First-principles data

DFT-PBEsol run on RbSr2AsBr2 [P-6m2] finished: calculated density = 4.004 g/cm^3, mean nearest-neighbor separation = 3.210 Å, unit-cell edge length a = 4.420 Å, c = 12.14 Å, Sr-site bond length averaged over the 7 nearest neighbours = 3.232 Å
rev-vdW-DF2 run on NbMoSe3Te [P3m1] finished: calculated density = 6.874 g/cm^3, mean nearest-neighbor separation = 2.607 Å, unit-cell edge length a = 3.438 Å, c = 13.06 Å, Nb-site bond length averaged over the 6 nearest neighbours = 2.604 Å
rev-vdW-DF2 run on Ge2Ni2O5 [P-3m1] finished: calculated density = 5.269 g/cm^3, mean nearest-neighbor separation = 1.955 Å, unit-cell edge length a = 3.135 Å, c = 12.69 Å, Ni-site bond length averaged over the 6 nearest neighbours = 2.371 Å
DFT-PBEsol run on BaBi2Pb [P4/mmm] finished: calculated density = 9.797 g/cm^3, mean nearest-neighbor separation = 3.558 Å, unit-cell edge length a = 5.105 Å, c = 4.959 Å, Ba-site bond length averaged over the 12 nearest neighbours = 3.576 Å
DFT-PBEsol run on HfTiGe2O8 [I-4] finished: calculated density = 7.052 g/cm^3, mean nearest-neighbor separation = 1.828 Å, unit-cell edge length a = 4.773 Å, c = 10.33 Å, Ti-site bond length averaged over the 8 nearest neighbours = 2.109 Å
DFT-PBE run on In3GaO6 [R32] finished: calculated density = 6.814 g/cm^3, mean nearest-neighbor separation = 2.103 Å, unit-cell edge length a = 5.455 Å, c = 28.95 Å
DFT-PBEsol run on Ni3SeO6 [R3] finished: calculated density = 6.079 g/cm^3, mean nearest-neighbor separation = 1.924 Å, unit-cell edge length a = 4.951 Å, c = 13.55 Å, Se-site bond length averaged over the 6 nearest neighbours = 1.927 Å
DFT-PBEsol run on NaInClI [P4/mmm] finished: calculated density = 3.781 g/cm^3, mean nearest-neighbor separation = 3.088 Å, unit-cell edge length a = 4.620 Å, c = 6.176 Å, In-site bond length averaged over the 6 nearest neighbours = 3.207 Å
DFT-PBEsol run on Ti2PdZn [P4/mmm] finished: calculated density = 7.356 g/cm^3, mean nearest-neighbor separation = 2.695 Å, unit-cell edge length a = 3.188 Å, c = 5.940 Å, Pd-site bond length averaged over the 14 nearest neighbours = 2.884 Å
DFT-PBE run on Pt2CoNiSi4 [Pm] finished: calculated density = 9.388 g/cm^3, mean nearest-neighbor separation = 2.353 Å, unit-cell edge length a = 5.356 Å, b-axis lattice constant = 3.479 Å, c = 5.886 Å, lattice parameter β (conventional cell) = 90.14 degrees
DFT-PBEsol run on VMn [Pm-3m] finished: calculated density = 7.700 g/cm^3, mean nearest-neighbor separation = 2.457 Å, unit-cell edge length a = 2.837 Å, Mn-site bond length averaged over the 8 nearest neighbours = 2.457 Å [measured: a = 2.904 Å (powder, X-ray Debye-Scherrer)]
DFT-PBE run on La3V3Tl2C2 [P-4m2] finished: calculated density = 7.798 g/cm^3, mean nearest-neighbor separation = 2.464 Å, unit-cell edge length a = 4.749 Å, c = 9.462 Å, La-site bond length averaged over the 2 nearest neighbours = 2.535 Å
DFT-PBE run on iron(III) tantalate [F222] finished: calculated density = 6.608 g/cm^3, mean nearest-neighbor separation = 1.986 Å, unit-cell edge length a = 5.474 Å, b-axis lattice constant = 5.475 Å, c = 10.09 Å, Ta-site bond length averaged over the 6 nearest neighbours = 1.985 Å
DFT-PBE run on germanium monotelluride [P63/mmc] finished: calculated density = 6.053 g/cm^3, mean nearest-neighbor separation = 3.020 Å, unit-cell edge length a = 4.175 Å, c = 7.278 Å, shortest Ge nearest-neighbor distance = 3.020 Å [measured: GeTe (R3m): density 6.19 g/cm³ (298 K)]
DFT-PBEsol run on orthorhombic perovskite cadmium hafnate finished: calculated density = 9.110 g/cm^3, unit-cell edge length a = 5.650 Å, c = 5.489 Å
DFT-r2SCAN run on AuSbTeSe [R3m] finished: calculated density = 8.653 g/cm^3, mean nearest-neighbor separation = 2.882 Å, unit-cell edge length a = 4.200 Å, c = 19.80 Å, Sb-site bond length averaged over the 6 nearest neighbours = 2.997 Å